When wurtzite GaN containing 16.7 at.% lutetium relative to total cations ((0001) film, biaxial strain ε = -3%, one quasi-random cation arrangement in a Ga40Lu8N48 cell) is calculated with r2SCAN+rVV10 (remark: not checked against measurements), the lattice constant a is 3.167 Å and the lattice constant c is 5.350 Å.
When wurtzite GaN with B on 16.7% of the cation sites ((0001) film at -3% biaxial strain, one quasi-random Ga40B8N48 cell) is calculated with DFT (LDA) (remark: not checked against measurements), the lattice constant a is 2.957 Å and the lattice constant c is 5.077 Å.
When scandium-doped bulk AlN in the graphite-like hexagonal phase (sheets held planar, 16.7% total doping on a cation basis, alternating doped and undoped sheets) (no external stress, supercell composition Al40Sc8N48) is calculated with DFT (PBEsol), the lattice constant a is 3.370 Å and the lattice constant c is 4.210 Å.
When Ir3ZrB4 (P6_3/m) is calculated with DFT (r2SCAN), the lattice constant a is 7.586 Å and the lattice constant c is 3.528 Å.
We ran DFT (r2SCAN) on MgAuGa (P-62m) and found that its lattice constant a is 7.355 Å and its lattice constant c is 3.398 Å. Experiment gives it a = 7.368, c = 3.374 Å (296 K, diffraction).
When polar orthorhombic (Pca21) HfO2 with Sr on 6.25% of the cation sites and compensating vacancies on 3.12% of the O sites, with the dopants filling adjacent cation planes in turn, normal to the polar phase's c axis (stress-free, Hf30Sr2O62 cell) is calculated with r2SCAN+rVV10 (remark: not checked against measurements), the lattice constant a is 5.242 Å, the lattice constant b is 5.036 Å and the lattice constant c is 5.094 Å.
When wurtzite AlN containing 33.3 at.% scandium relative to total cations ((0001) film, biaxial strain ε = +3%, one quasi-random cation arrangement in an Al32Sc16N48 cell) is calculated with DFT (r2SCAN) (remark: not checked against measurements), the lattice constant a is 3.361 Å and the lattice constant c is 4.803 Å.
When anatase TiO2 ((112) film at -0.5% biaxial strain, space group C2/c, the ideal anatase cell's axes a ≤ b) is calculated with DFT (LDA) (remark: not checked against measurements), the lattice constant a is 3.740 Å, the lattice constant b is 3.740 Å, the lattice constant c is 9.437 Å, the volume per formula unit is 32.99 Å³ and the largest deviation of a cell angle from 90° is 0.5 degrees.
We ran DFT (PBEsol) on wurtzite AlN containing 16.7 at.% lutetium relative to total cations ((0001) film, biaxial strain ε = -2%, one quasi-random cation arrangement in an Al40Lu8N48 cell) (remark: not checked against measurements) and found that its lattice constant a is 3.150 Å and its lattice constant c is 5.136 Å.
We ran hybrid DFT (HSE06) on Pca2₁ HfO2:N (9.38% anion-site substitution, 4.69% of O sites vacant for charge compensation) (no external stress, supercell composition Hf32O55N6) (remark: not checked against measurements; the polar phase is strongly distorted) and found that its lattice constant a is 5.220 Å, its lattice constant b is 5.043 Å and its lattice constant c is 5.099 Å.
When L21 ZnNi2Ge is calculated with DFT (PBEsol), the lattice constant a is 5.725 Å.
We ran DFT (PBEsol) on Ruddlesden-Popper Sr4Ti3O10 with 1 Ti replaced by Zr per 2 formula units (fully relaxed, space group C2/m, axes of the ideal Ruddlesden-Popper cell with a ≤ b) (remark: not checked against measurements) and found that its lattice constant a is 3.908 Å, its lattice constant b is 3.908 Å, its lattice constant c is 28.330 Å, its volume per formula unit is 216.33 Å³ and its mean bond angle at the anions that join octahedra is 172.5 degrees.
We ran DFT (LDA) on In-substituted AlN in the layered hexagonal phase, kept flat, with In at 33.3% cation-site occupancy (epitaxially strained to the (0001) plane of the wurtzite phase at +1% biaxial strain, single Al32In16N48 SQS) (remark: not checked against measurements) and found that its lattice constant a is 3.252 Å and its lattice constant c is 4.767 Å.
When La-substituted Ga0.75Sc0.25N in the layered hexagonal phase, kept flat, with La at 2.08% cation-site occupancy (zero stress, one Ga35Sc12LaN48 special quasirandom structure (SQS)) is calculated with DFT (PBEsol) (remark: not checked against measurements), the lattice constant a is 3.439 Å and the lattice constant c is 4.585 Å.
We ran r2SCAN+rVV10 on a SrTiO3-based perovskite alloy with 1 La on the Sr sublattice and 1 Al on the Ti sublattice per 4 formula units (lowest arrangement found, (111) film at 0% biaxial strain, space group P1, pseudocubic axes a ≤ b ≤ c) (remark: not checked against measurements; for one orientation of the dopants) and found that its lattice constant a is 3.856 Å, its lattice constant b is 3.857 Å, its lattice constant c is 3.882 Å, its volume per formula unit is 57.74 Å³, its mean bond angle at the anions that join octahedra is 172.1 degrees and its largest deviation of a cell angle from 90° is 0.3 degrees.
When the 180° domain wall on (21-30) in wurtzite Al0.583Ga0.417N (an IDB* with a kink every 2½ cells, whose step moves those kinks, one random arrangement of 216 sites) is calculated with r2SCAN+rVV10, the lattice constant a (of a single domain) is 3.132 Å and the lattice constant c (of a single domain) is 5.066 Å.
When zinc blende ZnO with Be on 33.3% of the cation sites (stress-free, one quasi-random Zn32Be16O48 cell) is calculated with DFT (LDA) (remark: not checked against measurements), the lattice constant a is 4.240 Å.
When wurtzite Al0.75Sc0.25N with 12.5% Mg on the cation sublattice compensated by V_N on 4.17% of N sites (zero stress, one Al30Sc12Mg6N46 special quasirandom structure (SQS)) is calculated with r2SCAN+rVV10 (remark: not checked against measurements), the lattice constant a is 3.272 Å and the lattice constant c is 4.998 Å.
When zinc-blende-type Al0.67Sc0.33N alloyed with La at a cation fraction of 4.17% (zero stress, one Al30Sc16La2N48 special quasirandom structure (SQS)) is calculated with DFT (PBEsol) (remark: not checked against measurements), the lattice constant a is 4.579 Å.
We ran r2SCAN+rVV10 on a SrTiO3–BaTiO3 perovskite superlattice with (001) orientation (3 and 1 cation planes in turn, stress-free, space group Cm, pseudocubic axes a ≤ b) (remark: not checked against measurements; its symmetry isn't settled) and found that its lattice constant a is 3.922 Å, its lattice constant b is 3.922 Å, its lattice constant c is 3.928 Å, its volume per formula unit is 60.43 Å³, its mean bond angle at the anions that join octahedra is 175.3 degrees and its largest deviation of a cell angle from 90° is 0.1 degrees.
We ran r2SCAN+rVV10 on ZrO2 in the polar orthorhombic Pca2_1 structure with Al replacing 6.25% and Ga replacing 6.25% of the cations, charge-balanced by vacancies on 3.12% of the O sites (zero stress, one Zr28Al2Ga2O62 special quasirandom structure (SQS)) (remark: not checked against measurements; the polar phase is strongly distorted) and found that its lattice constant a is 5.261 Å, its lattice constant b is 5.035 Å and its lattice constant c is 5.068 Å.
We ran DFT (r2SCAN) on MgGa2 (Pbam) (axes c < a < b) and found that its lattice constant a is 6.719 Å, its lattice constant b is 16.175 Å and its lattice constant c is 4.079 Å.
We ran r2SCAN+rVV10 on Yb-substituted AlN in the layered hexagonal phase, kept flat, with Yb at 4.17% cation-site occupancy (zero stress, one Al46Yb2N48 special quasirandom structure (SQS)) (remark: not checked against measurements) and found that its lattice constant a is 3.316 Å and its lattice constant c is 4.179 Å.
When perovskite BaTiO3 with 1 Ba vacancy and 1 O vacancy in 8 formula units (lowest arrangement found, stress-free, space group Cm, pseudocubic axes a ≤ b ≤ c) is calculated with DFT (LDA) (remark: not checked against measurements), the lattice constant a is 3.906 Å, the lattice constant b is 3.906 Å, the lattice constant c is 4.003 Å, the volume per formula unit is 61.07 Å³, the mean bond angle at the anions that join octahedra is 170.4 degrees and the largest deviation of a cell angle from 90° is 0.1 degrees.